First-principles data

Compound	Symmetry	Case	Method	Remark	Result	measured
manganese aluminum boride MAB phase	Cmmm	(001) biaxial strain, ε = +2%	HSEsol	doubtful: the run may have ended in a false, metastable or unconverged electronic or spin state	net spin moment 0.2 μ_B/atom	-
CuAu-I-type MnIr	-	-	DFT-r2SCAN	-	lattice parameter a 2.762 Å; lattice constant c 3.582 Å; theoretical density 15.02 g/cm3; mean nearest-neighbour (NN) spacing 2.650 Å; minimum first-shell distance around Mn 2.650 Å; maximum first-shell Mn–neighbour separation r_max 2.762 Å	a = 2.726, c = 3.643 Å (diffraction)
Pb2Cd2S3Te	R3m	-	DFT-PBEsol	-	volume per atom 32 Å^3/atom	-
TaMo4W	Amm2	-	EAM (force field)	-	S-wave velocity of the polycrystalline material 3.006 km s⁻¹; Θ_D (elastic) 396.8 K	-